Computed values

HSE06 gives Os1 S1 Si1 (Pmn21) a calculated smallest direct gap of 1.76 eV and a calculated SOC-corrected band gap of 1.19 eV.
HSE06 predicts that Ba1 O6 Sr5 (C2/m) has a calculated smallest direct gap of 4.44 eV.
r2SCAN+U gives Fe1 Mg1 O7 P2 (P-1) a calculated smallest direct gap of 3.61 eV.
HSE06 predicts that F5 N1 O1 Rb2 Ru1 (I4mm) has a calculated smallest direct gap of 3.54 eV.
HSE06 predicts that ordered PbTe0.5Se0.5 (I41/amd) has a calculated smallest direct gap of 0.77 eV. Experiment gives PbTe0.5Se0.5 (alloy, Fm-3m) a band gap of 0.3 eV (300 K, optical gap).
HSE06 gives Ba1 C1 Si1 (P2) a calculated smallest direct gap of 1.15 eV.
HSE06 predicts that CaAu2O6 (P-31m) has a calculated smallest direct gap of 3.01 eV and a calculated SOC-corrected band gap of 2.73 eV.
HSE06 predicts that S5 Sn4 Sr3 (R-3m) has a calculated smallest direct gap of 0.75 eV.
r2SCAN+U gives Fe4 O5 (P21) a calculated smallest direct gap of 1.07 eV.
HSEsol gives Ca2Al3O6 (I-43m) a calculated smallest direct gap of 1.91 eV, a crystallographic density Dx of 2.39 g/cm³ and an energy above the lowest-energy combination of other phases of 73 meV atom⁻¹.
r2SCAN+U predicts that Cr1 F2 Mg1 O8 P2 V1 (P-1) has a calculated smallest direct gap of 1.69 eV.
HSE06 gives LaSc(BO3)2 (R-3) a calculated smallest direct gap of 6.66 eV, a calculated SOC-corrected band gap of 6.65 eV, a crystallographic density Dx of 4.24 g/cm³ and an energy above the lowest-energy combination of other phases of 12 meV atom⁻¹.
HSE06 gives Hf1 O6 Zr2 (Imma) a calculated smallest direct gap of 5.59 eV.
HSE06 predicts that As1 Ge2 Si3 (R-3m) has a calculated smallest direct gap of 1.05 eV.
r2SCAN predicts that bismuth oxysulfide (Bi2O2S) (Pnnm) has a calculated smallest direct gap of 1.64 eV.
r2SCANh gives 3R-AgScO2 a calculated smallest direct gap of 4.01 eV, a calculated SOC-corrected band gap of 3.30 eV, a crystallographic density Dx of 5.58 g/cm³ and an energy above the lowest-energy combination of other phases of -32 meV atom⁻¹. As measured, AgScO2 (R-3m) has an optical gap of 3.8 eV (powder, diffuse reflectance).
HSE06 predicts that Bi1 Ga1 O8 Sb2 (C2/c) has a calculated smallest direct gap of 3.80 eV.
HSE06 gives Al4 H3 Li1 O8 (Cm) a calculated smallest direct gap of 7.83 eV.
HSE06 predicts that γ-selenium(IV) oxide has a calculated smallest direct gap of 5.28 eV.
HSE06 gives ordered BiTa1.5Nb1.5S6 (P-62m) a calculated smallest direct gap of 0.69 eV, a crystallographic density Dx of 6.57 g/cm³ and an energy above the lowest-energy combination of other phases of 2 meV atom⁻¹.
r2SCANh predicts that O9 Ta2 Zn4 (P-3c1) has a calculated smallest direct gap of 4.60 eV, a calculated SOC-corrected band gap of 4.51 eV, a crystallographic density Dx of 7.82 g/cm³ and an energy above the lowest-energy combination of other phases of 30 meV atom⁻¹.
HSE06 gives MgHfN2 (I41/amd) a calculated smallest direct gap of 1.79 eV, a crystallographic density Dx of 8.59 g/cm³ and an energy above the lowest-energy combination of other phases of -148 meV atom⁻¹.
HSE06 predicts that Gd1 Lu1 O3 (R-3) has a calculated smallest direct gap of 5.83 eV and a calculated SOC-corrected band gap of 5.56 eV.
HSE06 gives ordered Hf0.5Zr0.5S3 (Pm) a calculated smallest direct gap of 2.02 eV.
HSE06 predicts that ordered Mg2.5Zn0.5Sb2 (P3m1) has a calculated smallest direct gap of 1.30 eV.
r2SCANh predicts that Nb1 O5 Ta1 (Cc) has a calculated smallest direct gap of 4.32 eV, a calculated SOC-corrected band gap of 4.13 eV, a crystallographic density Dx of 7.04 g/cm³ and an energy above the lowest-energy combination of other phases of 2 meV atom⁻¹.
HSE06 gives Zn4Ga5Al3O16 (Pmma) a calculated smallest direct gap of 4.79 eV.
r2SCAN+U gives Sr2MnO4 (I4/mmm) a calculated smallest direct gap of 1.22 eV and a calculated SOC-corrected band gap of 1.22 eV.
HSE06 gives Al10 Cs2 Ge9 Hf1 O40 Tl8 (P1) a calculated smallest direct gap of 4.78 eV, a crystallographic density Dx of 4.49 g/cm³ and an energy above the lowest-energy combination of other phases of 23 meV atom⁻¹.
PBEsol predicts that Al1 Be1 Cr1 Se4 (Imma) has a calculated smallest direct gap of 0.82 eV.
HSE06 predicts that calcium peroxide (CaO2) (I4/mmm) has a calculated smallest direct gap of 5.00 eV.
HSE06 gives ordered Mg0.25Zn0.75Sb (Pc) a calculated smallest direct gap of 0.80 eV.